Benchmark for C16H16HgN2O8S2 (P-1)

Volume. Calculations give 10.08 Å³/atom with r2SCAN+rVV10. Measurements give 10.72 Å³/atom (293 K, diffraction).